Calculated properties

formula & symmetry & system & method & remark & volume per atom [Å³/atom] & lab value \\
\hline
EuMn2Sb2 & P-3m1 & - & PBEsol & not the ground state & 23.2 & - \\
BaZn2Ni intermetallic & R3m, #160 & - & LDA & - & 20.2 & - \\
Au2InAg2Sb (gold indium silver antimonide) & P-4m2, #115 & - & SOGGA & - & 21.5 & - \\
zirconium trisulfide (ZrS3) & P21/m, #11 & (001) biaxial strain, ε = -3.6% & r²SCAN+D3(BJ) & - & 19.7 & - \\
Cd2STe3Zn2 & Pmm2, #25 & - & Stillinger-Weber (force field) & - & 28.7 & - \\
wurtzite ZnO & P63mc & +1.2% biaxial strain in the (10-10) plane & MACE-MPA-0 (machine-learned potential) & - & 12.6 & unstrained ZnO (P63mc): volume 11.90 Å³/atom (293 K, diffraction) \\
LiAgO & F-43m & - & LDA & - & 11.9 & - \\
Sr2Bi3 intermetallic & Immm, #71 & - & r2SCAN & - & 35.7 & Sr2Bi3 (Pnna): volume 35.03 Å³/atom (diffraction) \\
GeSbV & I4mm, #107 & - & LDA & - & 16.3 & - \\
Ti2Ru3Al intermetallic & P4/mmm, #123 & (001) biaxial strain, ε = +1.2% & MS-B86bl & - & 14.3 & - \\
Mg2Pb2SSe3 & P3m1, #156 & - & HISS & - & 31.0 & - \\
Ta5VN6 & P-6 & - & N12 & - & 10.8 & - \\